First-principles data

## VMnCo4Si2 (R-3m)
r2SCAN meta-GGA results
elastic shear modulus: 121 GPa
tensile modulus: 309 GPa

## Ra8In8O19 (Cm)
Boltzmann equation in r²SCAN results
relative coherence contribution to the lattice thermal conductivity at room temperature (BTE, r2SCAN): 27.12 %
max-to-min anisotropy ratio of the phonon thermal conductivity at room temperature from r²SCAN BTE calculations: 1.53
lowest principal lattice thermal conductivity at room temperature from the phonon Boltzmann equation with r2SCAN force constants: 1.19 W m-1 K-1
r2SCAN BTE mode-averaged phonon linewidth normalized by frequency at room temperature: 4.32 %
isotropic average of the lattice thermal conductivity at room temperature at the r2SCAN level: 1.5 W m-1 K-1

## potassium tetrafluoroaluminate (KAlF4) (P2_1/m)
r2SCAN meta-GGA results
average volume per atom: 13.6 Å^3/atom
experiment: volume 13.58 Å³/atom (diffraction)

## Sr3Ge2As4 (P2_1/c)
r²SCAN+rVV10 results
remark: without LO-TO splitting
maximum zone-center phonon frequency (no LO-TO splitting): 281 cm⁻¹

## Sc2RhIn (P4/mmm)
r²SCAN+rVV10 results
plasma frequency anisotropy ωp,mid/ωp,max along the principal axes: 0.95
solar absorptivity of a planar surface: 46 %
visible light transmittance of a film 10 nm thick: 29 %
Q_LSP (−ε′/ε″) at 633 nm: 0.00
optical reflectivity at a wavelength of 633 nm: 50 %
reflectance contrast between polarisations at 633 nm: 1 points

## MgCd3S4 (I-42m)
r2SCAN meta-GGA results
E_f: -1.02 eV/atom

## LiSrYS3 (C2/m)
HSE06 hybrid DFT results
calculated band gap: 2.61 eV

## BaSn2Bi (Cm)
DFT (PBEsol) results
E_f: -0.53 eV/atom

## Hf2RuAl3(20-21) surface (P6_3/mmc)
DFT (PBEsol) results
surface energy per unit area: 1.97 J m-2

## VSb3O7 (P-1)
DFT (PBEsol) results
crystallographic density Dx: 5.17 g/cm3
E_compound − E_competing phases: -11 meV atom⁻¹

## La10C4I15(101) surface (P-1)
r²SCAN+rVV10 results
surface energy per unit area: 0.29 J m-2

## LuBiO3 (R3c)
r²SCAN+rVV10 results
crystallographic density Dx: 9.64 g/cm3
E_compound − E_competing phases: 41 meV atom⁻¹
E_coh per atom: 5.73 eV/atom